DFT results

Calculations on ordered Ta0.5Nb0.5P (No. 7) with WC (remark: doubtful: it includes the strain energy of another functional's geometry) yield an enthalpy of formation of -1.06 eV per atom.
Calculations on PtAl2 (I4/mcm) with PBE yield an enthalpy of formation of -0.69 eV per atom. In the lab, PtAl2 (Fm-3m) shows a formation enthalpy of -252 kJ/mol (quoted from the de Boer and Pretorius compilations).
Calculations on SnSi5C6 (No. 8) with WC (remark: doubtful: it includes the strain energy of another functional's geometry) yield an enthalpy of formation of -0.03 eV per atom.
Calculations on ZnTiMoO6 (No. 8) with PBE (remark: doubtful: it includes the strain energy of another functional's geometry) yield an enthalpy of formation of -2.10 eV per atom.
Calculations on Sr4AlGa3Si4H4 (No. 156) with r²SCAN yield an enthalpy of formation of -0.52 eV per atom.
With PET-OMAD-S (machine-learned potential), we obtain for Sr6N2BiSb (No. 225) an enthalpy of formation of -0.98 eV per atom.
Calculations on Mg4Ti2SiGeO12 (R3) with LDA (remark: doubtful: it includes the strain energy of another functional's geometry) yield an enthalpy of formation of -2.93 eV per atom.
With PET-OMat-S (machine-learned potential), we obtain for MoGeSi (No. 11) an enthalpy of formation of -0.26 eV per atom.
Calculations on luzonite Al0.25Ga0.75As (No. 215) with PBEsol yield an enthalpy of formation of -0.34 eV per atom.
With PBEsol, we obtain for MgAl3Si8 (No. 166) an enthalpy of formation of 0.14 eV per atom.
With r²SCAN+D3(BJ), we obtain for a sheet of Bi2Sb2S3Te3 (Cm) (1 layer) (remark: doubtful: it includes the strain energy of another functional's geometry) an enthalpy of formation of -0.19 eV per atom.
With r²SCAN, we obtain for Sn4As3 (No. 166) (remark: doubtful: it includes the strain energy of another functional's geometry) an enthalpy of formation of -0.05 eV per atom.
Calculations on CsCrAs2Te7 (No. 5) with LDA (remark: doubtful: it includes the strain energy of another functional's geometry) yield an enthalpy of formation of 0.01 eV per atom.
With PBE, we obtain for an ultrathin sheet of Ge2MoCrTe6 (No. 146) (1 layer) (remark: doubtful: it includes the strain energy of another functional's geometry) an enthalpy of formation of -0.02 eV per atom.
With PBEsol, we obtain for Li2TaNbO6 (No. 146) an enthalpy of formation of -2.70 eV per atom.
With PBEsol, we obtain for WMoO6 (Pmc21) (remark: doubtful: it includes the strain energy of another functional's geometry) an enthalpy of formation of -2.04 eV per atom.
With PBEsol, we obtain for Zn2Al3 (No. 71) an enthalpy of formation of 0.03 eV per atom.
Calculations on InAl3N2As2 (No. 6) with r²SCAN (remark: doubtful: it includes the strain energy of another functional's geometry) yield an enthalpy of formation of -0.57 eV per atom.
Calculations on BaSeO3 (No. 11) with MACE-MPA-0 (machine-learned potential) yield an enthalpy of formation of -2.06 eV per atom. In experiments on it, the formation enthalpy is -1040.6 kJ/mol, or -2.157 eV/atom (single crystal, 298 K).
Calculations on TiMoN2 (No. 164) with PBE yield an enthalpy of formation of -0.99 eV per atom.
Calculations on C54 TiGe2 (No. 70) with optB88-vdW (remark: doubtful: it includes the strain energy of another functional's geometry) yield an enthalpy of formation of -0.27 eV per atom.
Calculations on Cd6Te3SSe2 (Cm) with PBE yield an enthalpy of formation of -0.53 eV per atom.
With r²SCAN+rVV10, we obtain for an ultrathin sheet of Ge2Sb4Se3Te5 (No. 8) (1 layer) an enthalpy of formation of -0.09 eV per atom.
With LDA, we obtain for Cr2TaNbSe8 (No. 6) (remark: doubtful: it includes the strain energy of another functional's geometry) an enthalpy of formation of -0.59 eV per atom.
With SevenNet-l3i5 (machine-learned potential), we obtain for LaP3O9 (No. 20) an enthalpy of formation of -2.54 eV per atom.
Calculations on In2ScN3 (No. 36) with PBE yield an enthalpy of formation of -0.46 eV per atom.
Calculations on Co4C (Pm-3m) with LDA (remark: doubtful) yield an enthalpy of formation of 0.19 eV per atom.
With PBEsol, we obtain for NaBa3N (No. 194) an enthalpy of formation of -0.36 eV per atom.
With r²SCAN+D3(BJ), we obtain for GaAl2P3 (No. 119) (remark: doubtful: it includes the strain energy of another functional's geometry) an enthalpy of formation of -0.65 eV per atom.
With PBE, we obtain for CrMoN2 (P3m1) (remark: doubtful: it includes the strain energy of another functional's geometry) an enthalpy of formation of -0.39 eV per atom.
Calculations on VPd3Ni2Si2Ge (No. 6) with PBEsol yield an enthalpy of formation of -0.47 eV per atom.
With LDA, we obtain for Sb2Se2Te (No. 160) (remark: doubtful: it includes the strain energy of another functional's geometry) an enthalpy of formation of -0.21 eV per atom.